First-principles data

crystal, space group, case, functional, remark, volume per atom [Å³/atom], observed
Cs2AgSbCl6 double perovskite, "Fm-3m, #225", -, MS-B86bl, -, 33, "volume 30.32 Å³/atom (213 K, diffraction)"
ZrRhPdCo, "Pmmm, #47", -, r2SCAN, -, 15, -
C30H12O4, "P-1, #2", -, r2SCAN+D3(BJ), -, 9, "volume 9.88 Å³/atom (298 K, diffraction)"
BaSrGeAs2, "P2_1, #4", -, MACE-MPA-0 (machine-learned potential), -, 30, -
Ca3TeO6, R-3, -, MACE-MPA-0 (machine-learned potential), -, 14, -
HfSnS2Se2, "P-3m1, #164", -, r2SCAN+D3(BJ), -, 24, -
GaSnO3, "P-31m, #162", -, r2SCAN, -, 15, -
V2Ti3Hf2N7, "R3m, #160", -, PET-OMat-S (machine-learned potential), -, 10, -
W3MoSi2, "Fmm2, #42", +1% uniaxial strain along [100], CHGNet 0.3.0 (machine-learned potential), -, 15, -
Cd2Zn4S5Te, "P3, #143", -3% biaxial strain in the (0001) plane, Stillinger-Weber (force field), -, 22, -
YRh3Si2, "P6/mmm, #191", -, LDA, -, 15, -
MgCdZn4Te6, "P3m1, #156", -, PBEsol, -, 30, -
C6H23N3NiO7Se, "P-1, #2", -, rVV10, -, 8, -
Sr2MnWO6, "P2_1/c, #14", +0.8% biaxial strain in the (100) plane, CHGNet 0.3.0 (machine-learned potential), not the ground state, 14, unstrained Sr2MnWO6 (P21/c): volume 12.92 Å³/atom (diffraction)
GeIn2S2Te2, "Pmm2, #25", at 0.5 GPa, r2SCAN, -, 26, -
Tm3PbB, "Pm-3m, #221", -, PBEsol, -, 24, -
Gd2YMn4Sn4, "Immm, #71", -, PBEsol, not the ground state, 21, -
Fe5Si, C2/m, spins ferromagnetic, OFR2, -, 11, -
ZrRuSi4C6, "Pmm2, #25", -, PBEsol, -, 11, -
WAg7, I4/mmm, -, PET-OMat-S (machine-learned potential), -, 18, -
Xe, "Im-3m, #229", -, r2SCAN+rVV10, -, 59, -
Au3Li7, "C2/m, #12", -, r2SCAN, -, 15, -
CoV, "Pm-3m, #221", -0.5% uniaxial strain along [110], PBEsol, -, 12, -
Ta3B4, "Immm, #71", +1.5% uniaxial strain along [001], PET-OMat-S (machine-learned potential), -, 11, unstrained Ta3B4 (Immm): volume 10.30 Å³/atom (diffraction)
Mg3Zn3S2Se4, "P3m1, #156", at 1 GPa, PBEsol, -, 23, -
U4ReOsAl6, "P-3m1, #164", +4.5% uniaxial strain along [0001], PBEsol, -, 18, -
Cs2AuAs, "Cmcm, #63", -, r2SCAN, -, 37, -
LiCrSe2, P-3m1, -, WC, -, 18, -
beta-Cr2N, "P-31m, #162", -, PBEsol, -, 9, volume 9.97 Å³/atom (diffraction)
Ti4CoAu, P4/mmm, -, r2SCAN, -, 16, -
Sr3Ga2Cu2O5Se2, "I4/mmm, #139", -0.5% uniaxial strain along [100], SevenNet-l3i5 (machine-learned potential), -, 15, -
delta-SnAu, -, -, OFR2, -, 23, volume 22.35 Å³/atom (diffraction)